Compound  Space group  Case  Theory  Remark  Result  observed
Ac<sub>2</sub>SeTeCl<sub>2</sub>  P-3m1, trigonal  -  M06-SX  -  calculated smallest direct gap 1.671 eV; hole effective mass (harmonic mean over directions) 0.383 m₀  -
ScRhPtSn  I-4m2, tetragonal  (110) plane strained biaxially by +4.5%  PET-OMAD-S (machine-learned potential)  -  average volume per atom 18 Å3/atom  -
NbMoRuCo  F-43m  +1.2% uniaxial strain along [111]  SevenNet-0 (machine-learned potential)  -  E<sub>strained</sub> − E<sub>unstrained</sub> 1.036 meV per atom; tension-positive uniaxial stress 1.897 GPa  -
VAs (vanadium arsenide)  I4<sub>1</sub>md, tetragonal  -  PBEsol  doubtful: two programs disagree under PBEsol  extinction coefficient at 589 nm 2.622  -
Hf<sub>2</sub>SnGeO<sub>8</sub>  Cmmm, orthorhombic  -  MACE-MPA-0 (machine-learned potential)  -  ΔE<sub>f</sub> -2.7 eV atom⁻¹  -
V<sub>2</sub>Co<sub>3</sub>Ni  C2, monoclinic  -  SOGGA11  -  near-Fermi-level density of states (DOS, window half-width ≈ 0.2 eV) 1.515 states/eV per atom; spin polarisation in the vicinity of the Fermi level -31.73 %; largest on-site spin moment 0.883 μ_B  -
Sc<sub>3</sub>Te<sub>4</sub>  I-43d, cubic  using the Np<sub>3</sub>Te<sub>4</sub> cell parameters  HISS  -  calculated band gap 0.0 eV  -
MnFeZrGe2 (manganese iron zirconium germanide)  I-4m2  under 3 GPa pressure  LDA  -  near-Fermi-level density of states (DOS, window half-width ≈ 0.2 eV) 0.697 states/eV per atom; spin polarisation in the vicinity of the Fermi level -33.73 %; largest on-site spin moment 2.126 μ_B  -
Fe<sub>3</sub>Si<sub>2</sub>  R-3m, rhombohedral  (0001) plane strained biaxially by -0.75%  PET-OMat-S (machine-learned potential)  -  average volume per atom 12 Å3/atom  -
CsInTe2  Ama2  -  r²SCAN  -  ΔE<sub>f</sub> -0.9 eV atom⁻¹  -
ScAu6Bi  P4/mmm  -  SevenNet-l3i5 (machine-learned potential)  doubtful: it relaxed to a cell whose proportions differ from the given one's by over 8%  stiffness matrix element C44 15.90 GPa; Poisson's ratio ν<sub>H</sub> in the Hill approximation 0.437; longitudinal wave velocity of the polycrystalline aggregate 2.741 km/s; polycrystalline shear wave velocity 0.917 km/s; Debye temperature derived from elastic moduli 115.1 K  -
PdFeCl<sub>4</sub>  I-4, tetragonal  ↑↓↑↓ spin order  HSE06  -  magnetic moment 0.0 μ_B/atom  -
Zr3Cr2C2N3  I4mm  -  r²SCAN+SOC  -  magnetic moment 0.6 μ_B/atom  -
Zr<sub>3</sub>PtNiAgAl<sub>3</sub>  P-62m, hexagonal  -  LDA  -  calculated band gap 0.0 eV  -
TaWMoCo5  Amm2  -  optB88-vdW  -  calculated band gap 0.0 eV  -
NiTiO<sub>3</sub> (nickel titanate)  R32, rhombohedral  -  PBEsol  not the ground state  average volume per atom 10 Å3/atom  NiTiO3 (R-3): volume = 10.08 Å³/atom (diffraction)